Calculated properties

Q: What does DFT-HSE06 give for Ac9Sb4As2N3 (Pnma)?
A: The calculated VBM–CBM gap is 0.71 eV.

Q: What does DFT-r2SCAN give for HgAl9 (P4/nmm) (ISPIN = 1)?
A: The volume is 17.0 Å^3/atom.

Q: What does DFT-r2SCAN give for ScAsTe (P213)?
A: The magnetization M is 0.00 μB/atom.

Task: estimate the DFT-r2SCAN result for a (10-14)-oriented surface of Eu2Pd3Ag14 (R-3m).
Answer: surface energy σ 1.04 J m-2

Task: estimate the DFT-r2SCAN result for TlCaVO4 (Pnma).
Answer: volume 14.8 Å^3/atom

Q: What does DFT-HSE06 give for KNdCuWO6 (P21/m) (remark: 4f levels left out)?
A: The calculated lowest direct bandgap is 3.90 eV.

Task: estimate the DFT-r2SCAN result for RhCdSn (F-43m).
Answer: modulus of rigidity 27 GPa and Young's modulus 76 GPa

Q: What does r2SCAN+rVV10 give for Ba8Pd2Au3 (C2/m) (remark: the magnetic order is undecided)?
A: The magnetization M is 0.06 μB/atom.

Task: estimate the DFT-r2SCAN result for a (0 0 1)-oriented surface of TaAu2 (I4/mmm).
Answer: surface energy σ 1.13 J m-2

Task: estimate the DFT-r2SCAN result for La3Ge5 (R32).
Answer: average energy of a set of vacancies 1.25 eV

Task: estimate the DFT-r2SCAN result for InAlO3 (P63mc).
Answer: formation energy per atom -2.54 eV atom⁻¹

Task: estimate the r2SCAN+rVV10 result for La3RhC4 (Immm).
Answer: ρ 7.30 g/cm^3, E_hull (compound itself excluded from the hull) 173 meV per atom, cohesive energy (E_coh) 6.44 eV atom⁻¹ and Fermi-level density of states 0.48 per eV per atom

Q: What does r2SCAN+U, at the ground state's structure give for Cs3Y2I9 (C2/c)?
A: The estimated depth of the Ce³⁺ 5d level below the conduction band edge is 0.60 eV.

Q: What does HSEsol give for Au8In7SnSe16 (P-4)?
A: The magnetization M is 0.00 μB/atom.

Q: What does DFT-r2SCAN give for C49 zirconium disilicide?
A: The volume is 16.8 Å^3/atom.
Experiment gives it a volume of 16.71 Å³/atom (diffraction).

Q: What does DFT-HSE06 give for CaSnSe2 (R-3m)?
A: The calculated VBM–CBM gap is 1.44 eV.